First-principles data

| crystal | space group | case | lab value | theory | remark | result |
|---|---|---|---|---|---|---|
| sylvanite AgAuTe₄ | - | - | - | HSE06+D3 | - | C33 114 GPa; C44 21.0 GPa; C66 43.4 GPa |
| Cu₄O₃ | No. 141 | - | a = 5.84, c = 9.93 Å (paramelaconite, tetragonal) | rVV10 | - | lattice constant a 5.933 Å; c 9.942 Å |
| Li₃NiCoMnO₆ | No. 5 | - | - | RPBE | the highest of several in any direction | ωLO(q → 0) 600 cm^-1 |
| BaNd₂Ti₃O₁₀ | No. 11 | - | - | RPBE | - | high-frequency dielectric constant ε∞ 5.28 |
| B2 HfRh | - | - | HfRh (phase not stated): Debye temperature 270 K (calorimetric, annealed 3 h at 1600 C) | optB86b-vdW | - | sound velocity, longitudinal 4.04 km/s; S-wave velocity VS 1.32 km/s; Debye temperature 161 K |
| caesium bismuth bromide | No. 164 | - | volume 38.79 Å³/atom (diffraction) | BEEF-vdW | - | mean atomic volume 43.2 Å³/atom |
| dimorphite (tetraarsenic trisulfide) | - | - | a = 9.12, b = 7.99, c = 10.1 Å (diffraction, on the paper's own axes) | DFT (PBEsol) | - | lattice constant a 8.929 Å; lattice constant b 7.939 Å; c 10.132 Å |
| rock-salt EuSe | Fm-3m | - | a = 6.197 Å (NaCl type) | revPBE+D3 | - | lattice constant a 5.994 Å |
| zinc aluminate spinel | No. 227 | - | C44 139 GPa (spinel, single crystal, 298 K, Brillouin scattering) | r²SCAN+rVV10 | - | C33 309 GPa; C44 149 GPa; C66 149 GPa |
| spinel CdIn2O4 | Fd-3m | - | volume 13.75 Å³/atom (diffraction) | vdW-DF3-opt2 | - | mean atomic volume 14.1 Å³/atom |
| alpha-Mg3Bi2 | P-3m1 | - | a = 4.64, c = 7.4 Å | DFT (PBE) | - | lattice constant a 4.713 Å; c 7.444 Å |
| calcite-type vanadium(III) borate | - | - | - | revPBE+D3 | - | V spin moment 1.59 μB |
| Ca2CuO3 | Immm | - | ordered moment 0.09 μB (quasi one-dimensional corner-sharing Cu-O chain structure, single crystal, for Cu, zero-field muon spin relaxation) | r²SCANh | - | Cu spin moment 0.60 μB |
| gamma′-trinickel aluminide | - | - | shear modulus 77 GPa (γ', polycrystalline average), Young's modulus 203.1 GPa (cubic L12, ceramic, 300 K), Poisson's ratio 0.305 (polycrystal, 298 K), C11 224 GPa (single crystal), C12 148 GPa (L1_2, single crystal, 298 K) | MS2 | - | shear modulus of a randomly oriented polycrystal 108 GPa; polycrystalline Young's modulus E 276 GPa; ν (polycrystalline) 0.274; C11 286 GPa; C12 163 GPa; C13 163 GPa |
| α-arsenic(III) telluride | No. 12 | - | bulk modulus 24 GPa (powder, high-pressure X-ray diffraction) | vdW-DF3-opt2, Reuss's bound, as under hydrostatic pressure | - | bulk modulus B0 30 GPa |
| Li₂Pt₃B | No. 212 | - | - | revPBE+D3 | - | formation energy from the elements -0.58 eV/atom |
| rhodium triantimonide | No. 204 | on the r2SCAN structure | - | HISS | - | calculated band gap 0.34 eV |
| cubic aluminium arsenide | - | - | bulk modulus 77.9 GPa (zincblende) | SCAN | - | bulk modulus B0 76 GPa |
| alpha-strontium metatantalate | - | - | - | optB86b-vdW | - | formation energy from the elements -3.21 eV/atom |
| orthorhombic potassium chlorate(VII) | - | - | refractive index 1.4737 (orthorhombic, at 589 nm, single value) | DFT (PBE) | of the electrons alone, at long wavelengths | refr. index 1.47; birefringence magnitude 0.00438 |
| CsCl-type zirconium cobalt | - | - | - | DFT (PBE) | in its own antiferromagnetic order | net magnetic moment μ 0.00 μ_B/atom |
| fergusonite samarium orthoniobate | - | - | b = 11.18 Å (powder XRD, on the paper's own axes) | HSE06+D3 | - | lattice constant a 7.085 Å; lattice constant b 11.055 Å; c 5.084 Å; β angle 130.99 ° |
| Ba2NiWO6 | Fm-3m | - | - | revPBE | - | sound velocity, longitudinal 5.13 km/s; S-wave velocity VS 2.82 km/s; Debye temperature 387 K |
| SrCd₂Sb₂ | No. 164 | - | - | r²SCAN+rVV10, corrected for spin-orbit coupling | - | formation energy from the elements -0.64 eV/atom |
| EuBiW₂O₉ | No. 62 | on the r2SCAN structure | - | LC-ωPBE | - | calculated band gap 7.89 eV |
| double perovskite barium magnesium tungstate | No. 225 | - | - | BLYP | the highest polar mode's | long-wavelength transverse optical (TO) phonon frequency 549 cm^-1 |
| PtAs2 | Pa-3 | - | - | BEEF-vdW | - | shear modulus of a randomly oriented polycrystal 76.7 GPa; polycrystalline Young's modulus E 190 GPa; ν (polycrystalline) 0.237; C11 262 GPa; C12 49.0 GPa; C13 49.0 GPa |
| alpha-gadolinium dicarbide | - | - | - | r²SCAN+rVV10 | - | cohesive energy per atom 6.90 eV/atom |
| mullite-type Bi₂Fe₄O₉ | - | - | ordered moment 3.52 μB (single crystal, for Fe, 15 K, single-crystal neutron diffraction) | vdW-DF3-opt2 | - | Fe spin moment 3.38 μB; O spin moment 0.18 μB |
| Na₂In₂GeSe₆ | No. 9 | on the r2SCAN+rVV10 structure | band gap 2.47 eV (powder, UV-vis-NIR diffuse reflectance) | r²SCAN+rVV10 with independent particles and HSE06's gap, where absorption reaches 1 per μm | - | calculated optical band gap energy 2.71 eV |
| CdI2-type cobalt dibromide | - | on the r2SCAN+U+rVV10 structure | CoBr2 (P-3m1): band gap 3.0 eV (film, 1 layer, scanning tunnelling spectroscopy) | HISS | - | calculated lowest direct bandgap 4.47 eV |
| carbon | No. 227 | on the r2SCAN structure | band gap 5.4 eV (diamond, 300 K) | QSGW with the vertex | - | calculated band gap 5.89 eV |